First-principles data

Q: What does r2SCAN+rVV10 give for the fcc Cu (100)/monoclinic BiVO4 (010) interface (remark: this method failed a lab check: work of separation)?
A: The work of separation per unit area is 1.13 J m⁻².

Task: estimate the r2SCAN+rVV10 with HSE06 band edges result for a hexagonal Ti2InN (0001) contact on rhombohedral Bi2Se3 (0001) (remark: this method failed a lab check: a barrier's change between two metals on one substrate).
Answer: p-type barrier height -0.146 eV

Q: What does HSE06 + spin-orbit coupling give for the interface of Al0.625Ga0.375N with Al0.375Ga0.625N, coherently strained to (0001)-oriented GaN?
A: The electron barrier from Al0.625Ga0.375N into Al0.375Ga0.625N is -0.325 eV, the calculated band gap E_g of Al0.625Ga0.375N is 4.31 eV and the calculated band gap E_g of Al0.375Ga0.625N is 3.88 eV.

Q: What does r2SCAN+rVV10 with HSE06 band edges give for P63/mmc Be(0001) on F-43m GaAs(110) (remark: this method failed a lab check: a barrier's change between two metals on one substrate)?
A: The n-type barrier height is 0.355 eV and the p-type barrier height is 0.951 eV.
Measurements on Be on GaAs find a Schottky barrier for electrons of 0.81 eV (single crystal, (110) face, n-type, clean surface, internal photoemission).

Task: estimate the r2SCAN+rVV10 result for the tetragonal TaMoN (001)/cubic FeSi (100) interface (remark: this method failed a lab check: work of separation).
Answer: work of separation per unit area 3.14 J m⁻²

Task: estimate the r2SCAN result for cubic perovskite BaPuO3.
Answer: cell volume per atom 17 Å³/atom
Experiment gives BaPuO3 (Pnma) a volume of 16.84 Å³/atom (diffraction).

Q: What does r2SCAN+rVV10 give for Fm-3m Cu(110) on R-3m LaCuO2(01-12)?
A: The minimum distance across the interface d_min is 1.98 Å and the dipole-induced potential shift at the interface is 1.35 eV.

Q: What does r2SCAN+rVV10 give for I41/amd Sn(100) on I4/mcm Ta2Ni(101)?
A: The work of separation per unit area is 3.14 J m⁻², the minimum distance across the interface d_min is 2.52 Å and the contact potential difference (CPD) is -0.484 eV.

Task: estimate the r2SCAN+rVV10 result for the fcc Cu (111)/tetragonal TeO2 (100) interface (remark: this method failed a lab check: work of separation).
Answer: work of separation per unit area 0.606 J m⁻²

Task: estimate the HSE06 + spin-orbit coupling result for CdS/Zn0.5Cd0.5Se on InP(110).
Answer: electron barrier from CdS into Zn0.5Cd0.5Se 0.188 eV, hole barrier from CdS into Zn0.5Cd0.5Se -0.527 eV, calculated band gap E_g of CdS 2.09 eV and calculated band gap E_g of Zn0.5Cd0.5Se 1.75 eV

Task: estimate the r2SCAN result for Rh in Cu.
Answer: change in stacking fault energy per unit solute concentration 2.22 mJ/m² per at.%, stacking fault energy of the pure metal 51.1 mJ/m² and solute relaxation volume 2.98 Å3

Task: estimate the r2SCAN+rVV10 result for the hexagonal Pt2B (0001)/orthorhombic Si2CN4 (100) interface (remark: this method failed a lab check: work of separation).
Answer: work of separation per unit area 1.39 J m⁻²

Q: What does r2SCAN+rVV10 with HSE06 band edges give for P-43n Ag3PO4(110) on Pn-3m Cu2O(110)?
A: The hole barrier from Ag3PO4 into Cu2O is -0.755 eV and the electron barrier from Cu2O into Ag3PO4 is -0.938 eV.

Task: estimate the r2SCAN+rVV10 with HSE06 band edges result for a face-centered cubic Au (111) contact on scheelite ZrGeO4 (103), coincidence cell 3 (remark: this method failed a lab check: a barrier's change between two metals on one substrate).
Answer: n-type barrier height 3.10 eV and p-type barrier height 2.72 eV

Q: What does r2SCAN give for a Sm contact to ZnTe (110)?
A: The interface energy per unit area is -1.90 J m⁻².

Q: What does HSE06 + spin-orbit coupling give for the interface of Si0.90625Ge0.09375 with Si0.53125Ge0.46875, coherently strained to (110)-oriented Si0.5Ge0.5?
A: The electron barrier from Si0.90625Ge0.09375 into Si0.53125Ge0.46875 is 0.236 eV, the hole barrier from Si0.90625Ge0.09375 into Si0.53125Ge0.46875 is -0.215 eV, the calculated band gap E_g of Si0.90625Ge0.09375 is 0.977 eV and the calculated band gap E_g of Si0.53125Ge0.46875 is 0.998 eV.

Task: estimate the r2SCAN result for a Pb contact to InAlAs2 (001).
Answer: interface energy per unit area 0.507 J m⁻²

Q: What does r2SCAN+rVV10 give for the CsCl-type VTc (110)/pyroxene-type BiGaO3 (001) interface?
A: The minimum distance across the interface d_min is 1.83 Å and the dipole-induced potential shift at the interface is -0.374 eV.

Task: estimate the r2SCAN+rVV10 result for the orthorhombic Ge2ON2 (110)/orthorhombic ZnGeN2 (010) interface.
Answer: work of separation per unit area 3.24 J m⁻², minimum distance across the interface d_min 1.82 Å and dipole-induced potential shift at the interface -0.290 eV

Task: estimate the r2SCAN+rVV10 result for calcite-type ZnCO3.
Answer: shear elastic modulus 61 GPa and elastic modulus (E) 160 GPa

Q: What does r2SCAN+rVV10 give for P-4m2 Si3Ge(112) [diamond structure (110)] on C2/m Zn2V2O7(021)?
A: The work of separation per unit area is 1.71 J m⁻², the minimum distance across the interface d_min is 1.66 Å and the dipole-induced potential shift at the interface is -0.684 eV.

Q: What does r2SCAN+rVV10 with HSE06 band edges give for Pbca PdS2(001) on Fd-3m Ge(100)?
A: The hole barrier from PdS2 into Ge is -0.397 eV and the electron barrier from Ge into PdS2 is -0.162 eV.

Task: estimate the r2SCAN+rVV10 with HSE06 band edges result for a rutile-type IrO2 (110) contact on cubic SrO (100) (remark: this method failed a lab check: a barrier's change between two metals on one substrate).
Answer: n-type barrier height 3.32 eV and p-type barrier height 1.45 eV

Q: What does r2SCAN+rVV10 give for the InSe (0001) [P-6m2]/trigonal CaMg2N2 (0001) interface?
A: The work of separation per unit area is 0.410 J m⁻², the minimum distance across the interface d_min is 2.95 Å and the dipole-induced potential shift at the interface is 1.12 eV.